Simulation summary

wurtzite AlP (space group P63mc) by GGA-PBE → volume 20.9 Å³ per atom
ordered W₀.₇₅Mo₀.₂₅SSe (space group #6) by rev-vdW-DF2 → volume 19.3 Å³ per atom
W₂MoS₃Se₃ (space group #8) by PBE+D3(BJ) → volume 18.7 Å³ per atom
TiNbSi4 (space group F222) by r²SCAN → volume 14.3 Å³ per atom
TiPtSi₂ (space group #31) by PET-MAD-S 1.6 (machine-learned potential) → volume 14.3 Å³ per atom
InSn (space group I-4m2) by r²SCAN → volume 27.2 Å³ per atom
BaSr3Zr2Sn2O12 (space group I4mm) by r²SCAN → volume 14.0 Å³ per atom
BiRuO3 (space group R3c) by GGA-PBE → volume 12.3 Å³ per atom
Al₃As₂Sb (space group #44) by GGA-PBE → volume 25.6 Å³ per atom
ScRuGe (space group #189) by PET-OMAD-S (machine-learned potential) → volume 15.7 Å³ per atom
Ba₂LaNbO₆ (space group #12) by MACE-MPA-0 (machine-learned potential) → volume 16.7 Å³ per atom [expt.: volume = 15.61 Å³/atom (300 K, diffraction)]
Zn₆S₅Se (space group #115) by GGA-PBEsol → volume 19.7 Å³ per atom
In3P2Sb (space group P3m1) by PET-MAD-S 1.6 (machine-learned potential) → volume 28.6 Å³ per atom
K₂Na₅AgSe₄ (space group #8) by SevenNet-0 (machine-learned potential) → volume 27.2 Å³ per atom
MgHgZnS3 (space group P3m1) by GGA-PBEsol → volume 22.3 Å³ per atom
ordered In₀.₈Al₀.₂As₀.₄Sb₀.₆ (space group #160) by GGA-PBE → volume 32.4 Å³ per atom
Nb2AsP (space group Imm2) by GGA-PBE → volume 16.9 Å³ per atom
Zr2SnGeO8 (space group I-42m) by GGA-PBEsol → volume 10.9 Å³ per atom
In₂Ga₄As₅P (space group #8) by r²SCAN → volume 24.1 Å³ per atom
ordered MoSe₀.₅S₁.₅ (space group #8) by PBE+D3(BJ) → volume 17.9 Å³ per atom
La₂MnFeSi₂ (space group #115) by GGA-PBEsol → volume 19.4 Å³ per atom
Cu₂Au₇Zn₃ (space group #189) by GGA-PBE → volume 16.3 Å³ per atom
HfNbZrTiO₈ (space group #6) by GGA-PBEsol → volume 10.9 Å³ per atom
TiP (space group #194) by GGA-PBEsol → volume 15.0 Å³ per atom
Li₂SiO₃ (space group #36) by rigid-ion Morse (force field) → volume 10.0 Å³ per atom [expt.: volume = 9.83 Å³/atom (298 K, diffraction)]
GaNbO₄ (space group #65) by MACE-MPA-0 (machine-learned potential) → volume 11.4 Å³ per atom [expt.: GaNbO4 (C2): volume = 12.59 Å³/atom (diffraction)]
ordered Si₀.₅Sn₀.₂₅Ge₀.₂₅ (space group #123) by GGA-PBE → volume 20.5 Å³ per atom
TaAs₂ (space group #12) by PET-OMAD-S (machine-learned potential) → volume 17.7 Å³ per atom
Na₄IrO₄ (space group #87) by SevenNet-0 (machine-learned potential) → volume 14.2 Å³ per atom
alpha-CsPbCl₃ by PET-MAD-S 1.6+D3(BJ) (machine-learned potential) → volume 35.9 Å³ per atom [expt.: volume = 35.22 Å³/atom (diffraction)]
A-type Y₂O₃ (space group #164) by GGA-PBE → volume 13.7 Å³ per atom [expt.: Y2O3 (Ia-3): volume = 14.87 Å³/atom (diffraction)]
ordered FeS₀.₅Se₀.₅ (space group #11) by rVV10 (remark: doubtful) → volume 17.7 Å³ per atom